DFT results

| formula | symmetry | system | method | remark | result | experiment |
|---|---|---|---|---|---|---|
| MgGeO$_2$ | No. 166 | - | PBEsol | - | minimum optical phonon frequency ω$_{min}$ at the Γ point (imaginary modes negative) -100.5 1/cm | - |
| CoNi$_3$Al$_4$ | No. 229 | - | PBE | doubtful: it includes the strain energy of another functional's geometry | alloy formation enthalpy from the Pm$\bar{3}$m parent compounds NiAl and CoAl 13.63 meV per atom | - |
| NaAlSi | No. 129 | under biaxial strain of +1% in the (001) plane | PBE | - | average DOS within approximately ±0.2 eV of the Fermi level 0.135 states/eV per atom | - |
| CuTaW$_2$ | No. 99 | - | optB88-vdW | - | average DOS within approximately ±0.2 eV of the Fermi level 0.480 states/eV per atom; mean magnitude of the group velocity on the Fermi surface 3.835 10⁵ m/s | - |
| zinc-blende BN | - | under biaxial strain of -1.5% in the (001) plane | PBE+D3(BJ) | - | atomic volume 5.7 Å³/atom | unstrained BN (F-43m): volume 5.91 Å³/atom (diffraction) |
| TiSe$_2$ | No. 141 | - | revTPSS | - | atomic volume 21.9 Å³/atom | TiSe2 (P-3m1): volume 21.60 Å³/atom (diffraction) |
| rock-salt LiCl | - | under biaxial strain of -3% in the (110) plane | PET-MAD-S 1.6 (machine-learned potential) | - | atomic volume 16.1 Å³/atom | unstrained LiCl (Fm-3m): volume 17.00 Å³/atom (diffraction) |
| ScAlN$_2$ | No. 160 | - | PET-OMat-S+D3(BJ) (machine-learned potential) | - | average κ$_L$ at 300 K 81.28 W/m·K; basal-plane (⊥ c) lattice thermal conductivity at T = 300 K 94.66 W/m·K; lattice thermal conductivity κ$_L$ along c at 300 K 54.51 W/m·K; average κ$_L$ at 300 K (isotopically pure) 81.35 W/m·K | - |
| BAl$_2$P$_2$As | No. 119 | - | mBJ | - | m$_h$* (harmonic average over directions) 0.350 m₀ | - |
| rock-salt BaS | - | under biaxial strain of -1.5% in the (111) plane | r²SCAN | - | unit-cell edge length a 6.388 Å; mass per unit volume 4.319 g/cc; mean nearest-neighbor separation 3.194 Å; distance from sulfur to the closest atom in its first coordination shell 3.194 Å; distance from S to its farthest first-shell neighbor 3.194 Å; out-of-plane strain ε$_⊥$ for the (111) orientation 1.347 % | unstrained BaS (cubic, Fm-3m): density 4.25 g/cm³ (298 K); unstrained BaS (rock salt, Fm-3m): a = 6.35 Å (298 K) |
| CdAs$_2$ | No. 98 | external pressure of 1 GPa | HSE06@PBE | - | computed energy gap 0.91 eV | CdAs2 (I4122) at ambient pressure: band gap 1.0 eV (approximate value, crystalline) |
| CuIr | No. 123 | - | PBEsol | - | atomic volume 12.9 Å³/atom | - |
| BAlP$_2$ | No. 115 | - | PET-OMAD-S (machine-learned potential) | - | atomic volume 15.6 Å³/atom | - |
| B$_2$NP | No. 115 | - | GFN1-xTB (tight binding) | - | v$_t$ (polycrystal) 7.793 km s⁻¹; θ$_D$ from elastic constants 1241 K | - |
| Al2PSb | P3m1 | -3% biaxial strain in the (0001) plane | PBE+D3(BJ) | - | computed direct gap E$_g$,dir 0.464 eV | - |
| HgZnS2 | P3m1 | - | PBEsol | - | unit-cell edge length a 3.943 Å; c-axis length 6.574 Å; mass per unit volume 6.192 g/cc; mean nearest-neighbor separation 2.375 Å | - |
| Mo$_2$ZrCN$_2$ | No. 156 | - | r2SCAN+SOC | - | enthalpy of formation -0.59 eV atom⁻¹ | - |
| Nb$_2$TaRu$_3$ | No. 123 | - | vdW-DF-cx | - | atomic volume 15.6 Å³/atom | - |
| B$_2$NAs | No. 115 | - | PBEsol | - | elastic constant C$_{44}$ 198.9 GPa; isotropic Poisson ratio (VRH) 0.171; H$_V$ (empirical estimate) 26.30 GPa; polycrystalline longitudinal sound velocity 9.506 km s⁻¹; v$_t$ (polycrystal) 5.990 km s⁻¹; θ$_D$ from elastic constants 928.2 K | - |
| NaCl-type LiH | - | - | PET-OMAD-S (machine-learned potential) | - | atomic volume 7.8 Å³/atom | volume 8.16 Å³/atom (diffraction) |
| CsCl-type TiRu | - | - | PBEsol | - | average DOS within approximately ±0.2 eV of the Fermi level 0.268 states/eV per atom; isotropically averaged Drude plasma energy 4.975 eV; orientation-averaged ρλ product 14.48 10⁻¹⁶ Ω m² | - |
| LiI | Fm-3m | at 1 GPa | r²SCAN | - | unit-cell edge length a 5.914 Å; mass per unit volume 4.298 g/cc; mean nearest-neighbor separation 2.957 Å; distance from lithium to the closest atom in its first coordination shell 2.957 Å; distance from Li to its farthest first-shell neighbor 2.957 Å; volume strain ε$_V$ -3.997 % | LiI (Fm-3m) at ambient pressure: density 4.1 g/cm³; LiI (rock salt, Fm-3m) at ambient pressure: a = 6 Å (X-ray diffraction) |
| NaInSe$_2$ | No. 140 | - | PBEsol | - | enthalpy of formation -0.78 eV atom⁻¹ | - |
| 2H-ScCuO$_2$ | No. 194 | - | PET-OMAD-S (machine-learned potential) | - | bulk modulus B$_0$ 143 GPa | - |
| CaPt$_5$ | No. 191 | - | WC | - | average DOS within approximately ±0.2 eV of the Fermi level 0.609 states/eV per atom | - |
| ZrSiC$_2$ | No. 160 | +2.25% strain applied along the [0001] axis | PBEsol | - | atomic volume 13.3 Å³/atom | - |
| B1 TiC | - | - | WC | - | average DOS within approximately ±0.4 eV of the Fermi level 0.159 states/eV per atom | - |
| Cu | - | - | PW91 | - | average DOS within approximately ±0.2 eV of the Fermi level 0.303 states/eV per atom; mean magnitude of the group velocity on the Fermi surface 10.98 10⁵ m/s; isotropically averaged Drude plasma energy 8.951 eV; orientation-averaged ρλ product 6.779 10⁻¹⁶ Ω m² | plasma energy 8.88 eV (Drude fit to measured dielectric function) |
| Li$_2$CN$_2$ | No. 139 | external pressure of 6 GPa | rSCAN | - | atomic volume 10.6 Å³/atom | Li2CN2 (I4/mmm) at ambient pressure: volume 11.78 Å³/atom (diffraction) |
| rutile IrO$_2$ | - | under biaxial strain of +2.4% in the (001) plane | r²SCAN | - | average DOS within approximately ±0.2 eV of the Fermi level 0.510 states/eV per atom; strain energy per atom 17.43 meV per atom; average in-plane normal stress (+ tensile, − compressive) 10.45 GPa | - |
| NaYSe$_2$ | No. 166 | under biaxial strain of -1.6% in the (0001) plane | PBEsol | - | polycrystalline shear modulus in the Voigt-Reuss-Hill approximation 27.58 GPa; VRH Young's modulus 68.77 GPa; elastic constant C$_{11}$ 98.46 GPa; elastic constant C$_{12}$ 28.19 GPa; elastic constant C$_{13}$ 24.94 GPa | - |
| LiAlSi | No. 216 | - | r²SCAN | doubtful: it includes the strain energy of another functional's geometry | enthalpy of formation -0.25 eV atom⁻¹ | - |